Computed values

Calculations on Ca3La2Cu6 (R-3m) with r2SCAN+rVV10 yield a calculated band-gap energy of 0.00 eV.
With r2SCAN meta-GGA, we obtain for Li2HgSnTe4 (I-4) a cell volume per atom of 33.4 Å³ per atom.
When Cu2ZnSiS4 (Pmn21) is measured, the volume is 18.26 Å³/atom (296 K, diffraction). With r2SCAN meta-GGA, we obtain for kesterite CZSiS (I-4) a cell volume per atom of 17.9 Å³ per atom.
With r2SCAN meta-GGA, we obtain for CuPd7S8 (P-4) a net spin moment of 0.00 μB/atom.